First-principles data

At the PBEsol level, orthorhombic Mn₃Sn₂ in Pnma, orthorhombic ((001)-plane biaxial strain: -2.25%) shows a lattice constant a of 7.094 Å, a lattice constant b of 5.157 Å, a c-axis length of 8.388 Å, a volumetric mass density of 8.706 g/cc, an average nearest-neighbor distance of 2.532 Å and a shortest Sn–neighbor distance in the first coordination shell of 2.557 Å. Experiment gives Mn3Sn2 (Pnma) a = 7.555, b = 5.499, c = 8.584 Å (X-ray powder diffraction, on the paper's own axes).
At the r²SCAN level, YCo in Cmcm (-1% uniaxial strain along [100]) shows a lattice constant a of 4.061 Å, a lattice constant b of 10.23 Å, a c-axis length of 3.850 Å, a volumetric mass density of 6.138 g/cc, an average nearest-neighbor distance of 2.536 Å and a shortest Y–neighbor distance in the first coordination shell of 2.861 Å. Measurements on YCo (Cmcm) find a = 4.106, b = 10.358, c = 3.906 Å (single-crystal and powder diffraction, on the paper's own axes).
According to r2SCAN+rVV10, monoclinic CdGeMg₂S₄ in Cm, monoclinic ((001)-plane biaxial strain: +3%) has a lattice constant a of 5.476 Å, a lattice constant b of 5.463 Å, a c-axis length of 10.52 Å, a volumetric mass density of 3.821 g/cc, an average nearest-neighbor distance of 2.524 Å and a maximum first-shell Ge–neighbour separation r_max of 3.023 Å.
At the HSE06 level, Hg3Zn3Se4Te2 in Cm (-1.6% biaxial strain in the (100) plane) shows a lattice constant a of 16.10 Å, a lattice constant b of 4.234 Å, a c-axis length of 10.11 Å, a volumetric mass density of 6.831 g/cc, an average nearest-neighbor distance of 2.550 Å and a shortest Te–neighbor distance in the first coordination shell of 2.606 Å.
At the r²SCAN level, Hf3TiP4 in P-6m2 shows a lattice constant a of 3.624 Å, a c-axis length of 24.33 Å, a volumetric mass density of 8.487 g/cc, an average nearest-neighbor distance of 2.552 Å and a shortest distance between titanium and a neighbouring atom of 2.461 Å.
According to HSE06+D3, C6H6S6 in P21/c (+0.8% uniaxial strain along [010]) has a lattice constant a of 8.087 Å, a lattice constant b of 6.211 Å, a c-axis length of 10.30 Å, a volumetric mass density of 1.772 g/cc, an average nearest-neighbor distance of 1.311 Å and a shortest C–neighbor distance in the first coordination shell of 1.084 Å. Measurements on C6H6S6 (P21/c) find a = 8.111, b = 6.146, c = 10.242 Å (293 K, X-ray diffraction, on the paper's own axes).
At the r²SCAN level, tetragonal CoIn₅Y in P4/mmm, tetragonal (uniaxial strain ∥ [001]: +2.4%) shows a lattice constant a of 4.522 Å, a c-axis length of 7.633 Å, a volumetric mass density of 7.682 g/cc, an average nearest-neighbor distance of 2.834 Å, a shortest Y–neighbor distance in the first coordination shell of 3.197 Å and a maximum first-shell Y–neighbour separation r_max of 3.269 Å. In experiments on unstrained CoIn5Y (P4/mmm), a = 4.551, c = 7.433 Å.
At the r²SCAN level, MgRh4Al3 in Cmmm shows a lattice constant a of 6.006 Å, a lattice constant b of 12.01 Å, a c-axis length of 2.989 Å, a volumetric mass density of 7.961 g/cc, an average nearest-neighbor distance of 2.578 Å and a shortest Rh–neighbor distance in the first coordination shell of 2.563 Å.
According to r²SCAN, NbMoAl6 in P4/mmm has a lattice constant a of 3.809 Å, a c-axis length of 8.443 Å, a volumetric mass density of 4.754 g/cc, an average nearest-neighbor distance of 2.694 Å, a shortest Mo–neighbor distance in the first coordination shell of 2.694 Å and a maximum first-shell Mo–neighbour separation r_max of 2.822 Å.
At the HSE06+D3 level, triclinic C₆H₇FO₃ in P1, triclinic shows a lattice constant a of 5.144 Å, a lattice constant b of 5.248 Å, a c-axis length of 6.043 Å, a volumetric mass density of 1.724 g/cc, an average nearest-neighbor distance of 1.164 Å and a shortest C–neighbor distance in the first coordination shell of 1.085 Å. Experiment gives it a = 5.172, b = 5.281, c = 6.082 Å (150 K, X-ray diffraction, on the paper's own axes).
According to r²SCAN, tetragonal AsIn₂P in P-4m2, tetragonal has a lattice constant a of 4.247 Å, a c-axis length of 6.006 Å, a volumetric mass density of 5.143 g/cc and an average nearest-neighbor distance of 2.587 Å.
According to HSE06, Mg3Nb6O11 in P-3m1 (-2.25% biaxial strain in the (0001) plane) has a lattice constant a of 5.888 Å, a c-axis length of 7.567 Å, a volumetric mass density of 5.893 g/cc, an average nearest-neighbor distance of 2.016 Å, a shortest O–neighbor distance in the first coordination shell of 1.954 Å and a maximum first-shell O–neighbour separation r_max of 2.193 Å. Experimentally, unstrained Mg3Nb6O11 (P-3m1) has a = 6.042, c = 7.466 Å (single crystal, single-crystal X-ray diffraction).
According to r2SCAN+D3(BJ), rhombohedral Ga₂S₃SeTl₂ in R3m, rhombohedral has a lattice constant a of 3.816 Å, a c-axis length of 48.10 Å, a volumetric mass density of 5.939 g/cc and an average nearest-neighbor distance of 2.495 Å.
According to r²SCAN, monoclinic CoNi₂PdSi₄ in Pm, monoclinic has a lattice constant a of 5.291 Å, a lattice constant b of 3.260 Å, a c-axis length of 5.803 Å, a volumetric mass density of 6.555 g/cc, an average nearest-neighbor distance of 2.288 Å and a conventional unit cell angle β of 90.39 °.
At the HSE06+D3 level, trigonal PtSe₆SnZr in P3m1, trigonal ((0001)-plane biaxial strain: +2%) shows a lattice constant a of 3.832 Å, a c-axis length of 17.66 Å, a volumetric mass density of 6.500 g/cc, an average nearest-neighbor distance of 2.642 Å, a shortest Se–neighbor distance in the first coordination shell of 2.526 Å and a maximum first-shell Se–neighbour separation r_max of 2.705 Å.
At the r²SCAN level, monoclinic Ca₂Cd₃Cu₂ in C2/m, monoclinic ((001)-plane biaxial strain: +0.8%) shows a lattice constant a of 10.33 Å, a lattice constant b of 4.394 Å, a c-axis length of 7.448 Å, a volumetric mass density of 5.892 g/cc, an average nearest-neighbor distance of 2.779 Å and a shortest Cd–neighbor distance in the first coordination shell of 2.684 Å.